First-principles data

IrCr₂BiO₈ (space group Cmmm, no. 65) / r2SCAN (remark: doubtful) / lattice constant a 6.466 Å / cell length b 6.501 Å / cell length c 6.297 Å / crystallographic density D_x 7.944 g/cm³ / average nearest-neighbor distance ⟨d_NN⟩ 1.968 Å
Ta5Mn4Ni (space group P4/mmm), +2% biaxial strain in the (001) plane / MACE-MPA-0 (machine-learned potential) / E_strain 12.67 meV/atom / average in-plane stress (σ_xx + σ_yy)/2 (tensile > 0) 6.957 GPa
Cd₄SnTe₅ (space group I4/mmm, no. 139) / MACE-MPA-0 (machine-learned potential) / Hill shear modulus 19.10 GPa / Young's modulus E in the Hill approximation 49.72 GPa / single-crystal elastic constant C11 65.62 GPa / single-crystal elastic constant C12 32.43 GPa / single-crystal elastic constant C13 26.94 GPa / single-crystal elastic constant C33 71.86 GPa
Au₅Cu₃ (space group I4mm, no. 107) / PET-MAD-S 1.6 (machine-learned potential) / lowest zone-center optical phonon frequency (negative if imaginary) 56.65 cm^-1
NiPbCl₆ (space group R3̄, no. 148) / PBEsol / ΔH_f -0.66 eV atom⁻¹
ordered Al₂Zr₀.₅Ti₀.₅O₅ (space group Amm2, no. 38) / r2SCAN / harmonic average of the effective mass of holes over crystal directions 1.122 m_0
RuNiPtGa (space group F-43m) / MACE-MPA-0 (machine-learned potential) / ΔH_f -0.09 eV atom⁻¹
La₂PdPtAu₂Al₄ (space group Amm2, no. 38) / r2SCAN+SOC (remark: doubtful: it includes the strain energy of another functional's geometry) / ΔH_f -0.95 eV atom⁻¹
MnFe₄Co₃ (space group Pmm2, no. 25) / PBEsol (remark: doubtful) / net spin moment 0.52 μ_B/atom
CSe₂ (carbon diselenide) (space group P4₂/mnm, no. 136) / rVV10 / lowest zone-center optical phonon frequency (negative if imaginary) 28.15 cm^-1
Cs3Nb2S11 (space group C2/c) / PBEsol / θ_D from the mean sound velocity 137.1 K
baddeleyite titanium(IV) oxide / r2SCAN / bulk elastic modulus 188 GPa [lab value: bulk modulus = 290 GPa (powder, high-pressure X-ray diffraction)]
ordered Hf₀.₈Zr₀.₂S₁.₂Se₀.₈ (space group P3m1, no. 156), at 1 GPa / HSE06+D3 / calculated bandgap energy 1.19 eV
V₂CS (space group P6₃/mmc, no. 194) / PBEsol (remark: without LO-TO splitting) / highest phonon wavenumber at q = 0 (without LO–TO splitting) 687 cm^-1
VSi₂C₃ (space group Cmc2₁, no. 36), Cmc21 order with 44% unlike pairs / SevenNet-l3i5 (machine-learned potential) / average volume per atom 10.8 A^3/atom
TiRhCoIn (space group I4̄m2, no. 119) / HISS / net spin moment 0.00 μ_B/atom